Calculations on SSiZr (P4/nmm) ((001)-plane biaxial strain: +1%) with revPBE yield an atomic volume of 17.6 Å³ per atom. Experimentally, unstrained SSiZr (P4/nmm) has a volume of 16.86 Å³/atom (diffraction).
With DFT-PBE, we obtain for Fe (I4/mmm) (ε_[001] = +1.2%, uniaxial) an electronic DOS in a window of about ±0.4 eV centered on the Fermi energy of 1.232 states/eV per atom, an ω_max(Γ) of the simulation cell of 270.4 cm-1, a max. atomic spin moment ms of 1.605 μB, an energy difference ΔE with respect to the unstrained lattice of 0.874 meV atom⁻¹ and a longitudinal stress in uniaxial tension (+) or compression (−) of 2.725 GPa. Experimentally, unstrained Fe (fcc, Fm-3m) has an ordered moment of 0.7 μB (for Fe, metastable fcc phase).
Calculations on TiPt2Se6 (P-3m1) (+1.2% uniaxial strain along [1-100]) with PBE+D3(BJ) yield an electronic DOS in a window of about ±0.2 eV centered on the Fermi energy of 0.283 states/eV per atom, an energy difference ΔE with respect to the unstrained lattice of 1.069 meV atom⁻¹ and a longitudinal stress in uniaxial tension (+) or compression (−) of 1.387 GPa.
With PET-MAD-S 1.6 (machine-learned potential), we obtain for ordered Ta₀.₅Nb₀.₅N (Imm2) ((001)-plane biaxial strain: -3%) an atomic volume of 10.4 Å³ per atom.
Calculations on the Ta-Rh-Co compound TaRhCo₂ (P4/mmm) with DFT-PBE (remark: without LO-TO splitting) yield a highest optical phonon frequency at Γ of 246 cm-1.
With DFT (LDA), we obtain for the titanium platinum nickel silicide TiPt₂NiSi₄ (Pm) an electronic DOS in a window of about ±0.2 eV centered on the Fermi energy of 0.577 states/eV per atom.
With DFT-PBEsol, we obtain for the yttrium scandium indium nitride YScIn₂N₄ (R3̄m) (-4.5% uniaxial deformation along [112̄0], cell otherwise fixed) an ε(0) of 37.0.
Calculations on zinc-blende Si₀.₅Ge₀.₅ (+1.5% (001) biaxial strain, out-of-plane dimension fixed) with DFT-PBE (remark: without LO-TO splitting) yield a highest optical phonon frequency at Γ of 388 cm-1. In experiments on Si0.5Ge0.5 (diamond-type random alloy, Fd-3m), the highest zone-centre phonon is 490 cm⁻¹ (film, 300 K, Raman scattering).
With MS2, we obtain for the molybdenum vanadium sulfide MoVS₄ (P6̄m2) a net spin moment of 0.15 μB per atom.
With PBE0, we obtain for wurtzite ZnO (P63mc) a calculated Eg (direct) of 3.148 eV. Experimentally, it has a band gap of 3.37 eV (wurtzite).
With DFT-r2SCAN, we obtain for L12 Fe3Pd (Pm-3m) a lowest zone-centre optic mode frequency (negative when imaginary) of 121.1 cm-1.
With DFT-r2SCAN, we obtain for ordered Ge₀.₃₁₂₅Si₀.₆₈₇₅ (Pm) ((010)-plane biaxial strain: -1%) a lattice parameter along the a axis of 6.644 Å, a lattice parameter b of 3.896 Å, a c-axis lattice parameter of 12.69 Å, a density of 3.397 g/cc, an average nearest-neighbour interatomic distance of 2.355 Å and a shortest center-to-vertex distance in the Ge coordination polyhedron of 2.368 Å.
Calculations on the gallium antimonide GaSb (ε_[001] = +1.6%, uniaxial) with DFT-r2SCAN yield a calculated Eg (direct) of 0.287 eV. In the lab, unstrained GaSb (zinc-blende, F-43m) shows a band gap of 0.68 eV (direct).
Calculations on ordered MoS₁.₅Se₀.₅ (Pmm2) with rVV10 yield a calculated Eg (direct) of 1.157 eV.
With PBE+U, we obtain for GdPt2Ge (Pnma) a lattice parameter along the a axis of 7.484 Å, a lattice parameter b of 7.104 Å and a c-axis lattice parameter of 5.694 Å.
With DFT-PBE, we obtain for the hafnium vanadium niobium oxide Hf₂VNbO₈ (Pmm2) (remark: doubtful: it includes the strain energy of another functional's geometry) an enthalpy of formation of -2.93 eV per atom.